Within r²SCAN, cubic BAs (F-43m) (-2% uniaxial strain along [001]) is found to have a volume of 14 Å³/atom. Measurements on unstrained BAs (F-43m) find a volume of 13.63 Å³/atom (diffraction).
Within LDA, tetragonal MgVPb (P4/nmm) (at 4 gigapascals) is found to have a volume of 18 Å³/atom.
Within r²SCAN+D4, rhombohedral LiBiS2 (R-3m) (under biaxial strain of -1.5% in the (0001) plane) is found to have a volume of 21 Å³/atom.
tetragonal Zn2SnPbSb4 (I-4) (at 3 gigapascals) was studied in LDA, where its volume equals 30 Å³/atom.
Within HSE03, tetragonal VSn (I4/mmm) is found to have a volume of 19 Å³/atom.
Within HISS, monoclinic Ca4Zn2NiRu3 (Cm) is found to have a volume of 20 Å³/atom.
Within r²SCAN, TiZr (Pmma) (remark: doubtful: it relaxed to a cell whose proportions differ from the given one's by over 8%) is found to have a volume of 20 Å³/atom.
Within r²SCAN-L, hexagonal ScZrN (P-6m2) is found to have a volume of 16 Å³/atom.
Within PBEsol, monoclinic AuBO2 (Cc) (remark: doubtful: two programs disagree under PBEsol) is found to have a volume of 14 Å³/atom.
stannite Cu2ZnGeSe4 (I-42m) (-1% biaxial strain in the (001) plane) was studied in MACE-MPA-0 (machine-learned potential), where its volume equals 22 Å³/atom. As measured, unstrained Cu2ZnGeSe4 (I-42m) has a volume of 21.73 Å³/atom (diffraction).
tetragonal CaZnGa2Al (I-4m2) was studied in BLYP, where its volume equals 21 Å³/atom.
tetragonal AlBP2 (P-4m2) (-0.5% [110] uniaxial strain) was studied in r²SCAN+D3(BJ), where its volume equals 16 Å³/atom.
Within PET-OMat-S (machine-learned potential), trigonal YAlN2 (P3m1) (+3% [1-100] uniaxial strain) is found to have a volume of 15 Å³/atom.
Within r²SCAN, InGa2Al2P3Sb2 (Cm) is found to have a volume of 24 Å³/atom.
orthorhombic SiSeS (I2_12_12_1) was studied in PBEsol+D3, where its volume equals 23 Å³/atom.
Ba2Hg3Ga (Pmm2) was studied in BEEF-vdW, where its volume equals 33 Å³/atom.